| Crystal | Space group | System | Method | Result | experimental value |
|---|---|---|---|---|---|
| tetragonal ordered Zr$_{0.5}$Hf$_{0.5}$C | P4/mmm | - | GGA-PBEsol | energy of formation -0.97 eV/atom | - |
| 2H graphite (C) | - | (0001) in-plane biaxial strain of +0.5% | rev-vdW-DF2 | elastic constant C44 8.05 GPa; energy relative to the unstrained cell 1.501 meV/atom; mean in-plane stress, positive in tension 6.096 GPa; Poisson's ratio (Hill average) 0.193 | unstrained C (graphite, P63/mmc): C44 = 4.6 GPa, Poisson's ratio = 0.31 (polycrystal, 298 K, isotropic graphite, extrapolated to zero porosity) |
| cubic BAs | F$\bar{4}$3m | +1.6% [001] uniaxial strain | HSE06@PBE | calculated smallest direct gap 3.986 eV | unstrained BAs (zinc blende, F-43m): smallest direct gap = 4.12 eV (300 K, spectroscopic ellipsometry) |
| alpha-Zr$_{2}$N$_{2}$S | - | under biaxial strain of +2% in the (0001) plane, other dimensions fixed | WC | mean electron mass 0.44 m_e | - |